DFT results

Within PBEsol ΔSCF, scaled to measurement, triclinic Sr₃H₁₀B₂F₂ [P1̄] (site: Sr1) is found to have an energy of Ce³⁺'s lowest 4f-5d absorption of 1.84 eV and an energy of Ce³⁺'s 5d-4f emission of 1.37 eV. Within r2SCAN, Y2Pt2Pb [P4/mbm] is found to have a density of 11.45 g/cm³, an energy above competing phases of -19 meV/atom, a cohesive energy of 5.62 eV/atom and a states at Fermi level of 0.45 per eV per atom.